TiNbCN (P2/m, monoclinic) | PET-OMat-S (machine-learned potential) | average volume per atom 11 A^3/atom
AgBa₂LiAs₂ (P6̄m2, hexagonal) | DFT-PBEsol | average volume per atom 27 A^3/atom
CdHg₄Se₂Te₃ (Imm2, orthorhombic), (010) biaxial strain, ε = +0.5% | DFT-PBEsol | average volume per atom 32 A^3/atom
ZnAu₂La₃ (P4/mmm, tetragonal) | r²SCAN+SOC | average volume per atom 27 A^3/atom
B19 PtV | DFT (LDA) | average volume per atom 13 A^3/atom [experimental value: PtV (P4/mmm): volume 14.08 Å³/atom (diffraction)]
tetragonal strontium tungstate, uniaxial [110] strain of +1.6% | PET-MAD-S 1.6 (machine-learned potential) | average volume per atom 15 A^3/atom
Au₂VTi₅ (P4̄m2, tetragonal) | DFT-HSE06 | average volume per atom 16 A^3/atom
NiZrHf₂ (P4/mmm, tetragonal) | DFT (LDA) | average volume per atom 18 A^3/atom
SnAuLa (P6₃mc, hexagonal), (0001) biaxial strain, ε = +2% | OFR2 | average volume per atom 26 A^3/atom
Al₂GaAs₃ (P3m1, trigonal), (112̄0) biaxial strain, ε = +2.4% | DFT-PBEsol | average volume per atom 24 A^3/atom
Ba₂TeSe₂S (P1, triclinic) | optB88-vdW | average volume per atom 35 A^3/atom
GeSi3 (Pmm2) | PET-MAD-S 1.6 (machine-learned potential) | average volume per atom 21 A^3/atom
diindium pentatelluride (I4/m, tetragonal), (001) biaxial strain, ε = -3% | DFT-HSE06 | average volume per atom 34 A^3/atom [experimental value: unstrained In2Te5 (C2/c): volume 35.19 Å³/atom (diffraction)]
SnPt₂Rh (P4/mmm, tetragonal) | DFT-PBEsol | average volume per atom 16 A^3/atom
SnGeN2 (I-42d) | DFT-r2SCAN | average volume per atom 14 A^3/atom
FeV₃Nb₂ (R3̄m, rhombohedral), (0001) biaxial strain, ε = +3% | DFT-r2SCAN | average volume per atom 15 A^3/atom
RuV₂Ti (F4̄3m, cubic), under 9 GPa pressure | PET-OMat-S (machine-learned potential) | average volume per atom 13 A^3/atom
Pt2ZnAl (P4/mmm) | r²SCAN+SOC | average volume per atom 14 A^3/atom
HgMg₅S₂Te₄ (P3m1, trigonal) | PET-OMat-S (machine-learned potential) | average volume per atom 31 A^3/atom
AlIrRuHf (F4̄3m, cubic) | MACE-MPA-0 (machine-learned potential) | average volume per atom 15 A^3/atom
Sn8GeSi (I-4) | DFT-PBEsol | average volume per atom 32 A^3/atom
TiNb2C2 (Immm) | MS1 | average volume per atom 13 A^3/atom
Pd₈Pt₂NbTa (C2/m, monoclinic), uniaxial [100] strain of +1.5% | DFT-HSE06 | average volume per atom 15 A^3/atom
MnAlF5 (Immm), +1.6% biaxial strain in the (100) plane | CHGNet 0.3.0 (machine-learned potential) | average volume per atom 13 A^3/atom [experimental value: unstrained MnAlF5 (Cmcm): volume 12.03 Å³/atom (diffraction)]